Calculated properties

trigonal NbS2Se4Sn2 [P3m1] by r²SCAN+rVV10 -> a-axis lattice constant 3.669 Å, unit cell dimension c 18.35 Å, mass density 5.513 g/cm^3, mean nearest-neighbor separation 2.627 Å
cubic HfNiRhSn [F-43m] by DFT (r2SCAN) -> density of states within about 0.2 eV of the Fermi energy 0.630 states/eV per atom, average Fermi velocity 3.649 10⁵ m/s, arithmetic mean of the Voigt and Reuss shear moduli 37.62 GPa, Hill-averaged Young's modulus 105.6 GPa, C11 201.6 GPa, C12 170.8 GPa
Bi2Se3 [R-3c] by hybrid DFT (HSE06) -> computed bandgap 1.1 eV; vs measured: Bi2Se3 (quintuple-layer structure, R-3m): band gap 0.3 eV (ARPES)
rhombohedral SrTiO3 (strontium titanium oxide) [R-3], +3% (10-10) biaxial strain by HISS -> computed direct gap E_g,dir 6.060 eV; vs measured: unstrained SrTiO3 (cubic perovskite): smallest direct gap 3.75 eV (298 K, Gamma-Gamma)
rock-salt gallium(II) telluride, ε_biax = +2.25% in the (001) plane, all other strains zero by DFT (LDA) (remark: without LO-TO splitting) -> highest Γ-point phonon frequency 99 1/cm; vs measured: unstrained GaTe (C2/m): highest zone-centre phonon 284 cm⁻¹ (Raman scattering)
cubic Pt3Ru [Pm-3m] by DFT (LDA) (remark: doubtful) -> ΔE_mix vs. Fm-3m Pt and Fm-3m Ru 30.96 meV atom⁻¹
tetragonal Li2O4PTl [I-42m] by r²SCAN+D4 -> cell volume per atom 12 Å³ per atom
Zr4IrCu [Cmmm] by HISS -> lowest Γ-point phonon frequency excluding acoustic modes (imaginary reported as negative) 78.26 1/cm
trigonal AlCo2Ge2 [P-3m1] by hybrid DFT (HSE06) -> B_0 156 GPa
CoIn4 [Pm-3m] by rev-vdW-DF2 -> computed bandgap 0.0 eV
Ti6GeSi [P-6m2] by PET-OMat-S (machine-learned potential) -> cell volume per atom 16 Å³ per atom
tetragonal N4Ta3V3 [P4mm] by DFT (r2SCAN) -> cell volume per atom 11 Å³ per atom